* UPdAl (space group P-62m): r2SCAN theoretical band gap 0.00 eV
* Ni3P2 (space group No. 115), uniaxially strained by +3% along [100]: HSE06 theoretical band gap 0.00 eV
* Sr3Ca3Sn10 (space group C2): HSE06 theoretical band gap 0.00 eV
* C2H12B2N2 (space group No. 14), at a pressure of 4 GPa: rVV10 theoretical band gap 6.07 eV
* Al4Co3Rh (space group No. 123), uniaxially strained by +2.25% along [001]: PBEsol theoretical band gap 0.00 eV
* MoTaSi3C5 (space group No. 156): SCAN+rVV10 theoretical band gap 0.00 eV
* Ga2In2P3As (space group Cmm2), Cmm2 order: HSE06 theoretical band gap 1.45 eV
* Bi3Zn4K (space group No. 123): PBEsol theoretical band gap 0.00 eV
* Mo3C2 (space group No. 63): PBEsol theoretical band gap 0.00 eV; vs experiment: Mo3C2 (phase not stated): band gap 0 eV (metallic, no gap)
* Sn3WS5Se3 (space group No. 8): PBEsol theoretical band gap 0.00 eV
* Fe5Ge2 (space group No. 72), under biaxial strain of -2% in the (001) plane: HSE06 theoretical band gap 0.00 eV
* scheelite-type MoCaO4 (space group No. 88), under biaxial strain of -2% in the (001) plane: LDA theoretical band gap 3.34 eV; vs experiment: unstrained MoCaO4 (I41/a): band gap 3.87 eV (powder, optical band gap)
* CS14 (space group No. 166), at a pressure of 0.5 GPa: HSE06+D3 theoretical band gap 3.57 eV
* HfW2S5Te (space group No. 156): HSE06+D3(BJ) theoretical band gap 0.00 eV
* CH6BF4N3 (space group No. 160), at a pressure of 2 GPa: HSE06+D3 theoretical band gap 7.39 eV; vs experiment: CH6BF4N3 (R3m) at ambient pressure: optical gap 6.42 eV (UV transmission cut-off edge)
* CrHf2Si6 (space group No. 21): BEEF-vdW theoretical band gap 0.00 eV
* NiV (space group No. 166): r2SCAN theoretical band gap 0.00 eV
* wurtzite-derived Mg2PN3, uniaxially strained by -2.4% along [010]: AM05 theoretical band gap 3.91 eV; vs experiment: unstrained Mg2PN3 (Cmc21): optical gap 5.0 eV (at an unstated temperature, by diffuse reflectance spectroscopy)
* C10H12O8 (space group No. 2): LDA theoretical band gap 2.96 eV
* Sr2CdZnO2Te2 (space group P3m1): HSE06 theoretical band gap 2.18 eV
* VSn2PtTe8 (space group P-3m1): HSE06 theoretical band gap 0.00 eV
* Bi2Lu2Cs2S (space group No. 139), uniaxial ε_[100] = +2.4%, ε⊥ = 0: BLYP theoretical band gap 0.00 eV
* CuAgCdGeSe2Te2 (space group P1): PBEsol (remark: doubtful: the gap is so narrow that the bands may be crossed or inverted) theoretical band gap 0.02 eV
* Sn2Fe (space group No. 140), under biaxial strain of -1.6% in the (001) plane: WC theoretical band gap 0.00 eV
* Ti2MgO4 spinel (space group No. 227), -3.6% (111) biaxial strain, out-of-plane dimension fixed: GFN1-xTB (tight binding) theoretical band gap 0.00 eV
* CF4 (space group Cmc21): r2SCAN+D3(BJ) theoretical band gap 10.43 eV
* C20H20S2 (space group No. 2): HSE06+D3(BJ) theoretical band gap 3.50 eV
* TiLi2N2 (space group No. 164): HSE06 theoretical band gap 1.91 eV
* TlSe-type In0.5Ga0.5Te, uniaxially strained by +3% along [100]: GW (G0W0 from r2SCAN) (remark: doubtful) theoretical band gap 0.51 eV
* MgP2O6 (space group No. 162), lattice fixed to that of MgAs2O6: PBEsol theoretical band gap 3.55 eV
* TiCaN2O8 (space group No. 12): sX-LDA theoretical band gap 3.25 eV
* Al2ScCu3Se6 (space group No. 5): LDA theoretical band gap 1.28 eV